{"formula": "hcp elemental erbium", "expt.": "saturation moment per atom = 9 μB", "xc": "SCAN", "remark": "4f moments left out", "net spin moment [μ_B/atom]": 0.4}
{"formula": "BaLa2In2Se7", "sg": "Pbam", "xc": "AM05", "formation energy from the elements [eV per atom]": -1.4}
{"formula": "hexagonal niobium disilicide", "xc": "rVV10", "net spin moment [μ_B/atom]": 0.0}
{"formula": "AuGa2", "sg": "Fm-3m", "expt.": "a = 6.07 Å (fluorite type (C1))", "xc": "MS2", "lattice constant a [Å]": 6.069}
{"formula": "CeSn3", "sg": "Pm-3m", "xc": "BEEF-vdW", "remark": "in its own antiferromagnetic order", "net spin moment [μ_B/atom]": 0.0}
{"formula": "RbPb2Br5", "sg": "I4/mcm", "case": "after r2SCAN+rVV10 structural relaxation", "expt.": "optical gap = 3.51 eV (tetragonal layered, powder, optical absorption spectroscopy)", "xc": "r2SCAN+rVV10 with independent particles and HSE06's gap, where absorption reaches 1 per μm", "remark": "by direct transitions alone, 0.30 eV above the indirect gap", "calculated optical gap [eV]": 4.12}
{"formula": "gillespite (BaFeSi4O10)", "expt.": "a = 7.516, c = 16.077 Å (gillespite)", "xc": "BEEF-vdW", "lattice constant a [Å]": 7.603, "lattice constant c [Å]": 16.488}
{"formula": "fcc elemental lead", "expt.": "a = 4.95 Å (polycrystal, 298 K, X-ray powder diffraction)", "xc": "LAK", "lattice constant a [Å]": 5.204}
{"formula": "wurtzite CdSe", "sg": "P63mc", "expt.": "zone-centre TO phonon = 164 cm⁻¹ (wurtzite, A1)", "xc": "r2SCANh", "remark": "the highest polar mode's", "TO phonon frequency at Γ [cm-1]": 166}
{"formula": "Na3Si17", "sg": "Fd-3m", "xc": "PBEsol", "formation energy from the elements [eV per atom]": 0.0}
{"formula": "alpha-niobium hemicarbide", "sg": "Pnma", "expt.": "Nb2C (cph metal sublattice): formation enthalpy = -195 kJ/mol (298 K)", "xc": "MS2", "formation energy from the elements [eV per atom]": -0.5}
{"formula": "wolframite-type magnesium molybdate", "sg": "P2/c", "case": "after r2SCAN+rVV10 structural relaxation", "xc": "r2SCAN", "ion-clamped dielectric constant": 4.51}